Calculated properties

DFT (PBE) gives VGeO4 [Cmmm] a magnetic moment of 0.16 μB/atom.
TPSS predicts that CuAlO2 [R3m] (remark: doubtful) has a density of states within about 0.2 eV of the Fermi level of 0.311 states/eV per atom.
DFT (PBE) predicts that Pb2TiZrO6 (lead titanium zirconium oxide) [P4/mmm, No. 123] has a theoretical smallest direct gap of 1.664 eV.
PBEsol+D3(BJ) predicts that InGaSeTe [R3m] has a formation energy of -0.30 eV/atom.
DFT (PBEsol) predicts that MgMn2O4 [I41/a] (remark: not the ground state) has a volume of 10.7 Å³/atom. As measured, MgMn2O4 (I41/amd) has a volume of 10.88 Å³/atom (diffraction).
PET-OMat-S (machine-learned potential) gives Si2GeN4 [P1, No. 1] a volume of 11.3 Å³/atom.
DFT (PBEsol) gives fcc Co a volume of 10.4 Å³/atom. Experiment gives it a volume of 11.13 Å³/atom (diffraction).
HSE06 hybrid DFT predicts that tetragonal BaTiO3 [P4mm] (-0.5% biaxial strain in the (001) plane) has a theoretical smallest direct gap of 3.649 eV. As measured, unstrained BaTiO3 (tetragonal, P4mm) has a smallest direct gap of 3.05 eV (single crystal, 298 K, from k^2 extrapolation, optical absorption edge).
DFT (PBEsol) gives intermetallic Ru2Ir5Co5 [P3m1, No. 156] (-2.25% biaxial strain parallel to (0001)) (remark: doubtful) a magnetic moment of 0.59 μB/atom.
DFT-LDA predicts that Ge4OS3 [Pm, No. 6] has a volume of 18.0 Å³/atom.
DFT (PBEsol) predicts that ScInN2 (scandium indium nitride) [R-3m, No. 166] (uniaxially strained by -4.5% along [0001], zero transverse strain) (remark: without LO-TO splitting) has a highest zone-center phonon of 612 cm-1.
DFT (PBE) gives intermetallic Ag3Cu2NiSn2 [Amm2, No. 38] a density of states within about 0.2 eV of the Fermi level of 0.411 states/eV per atom.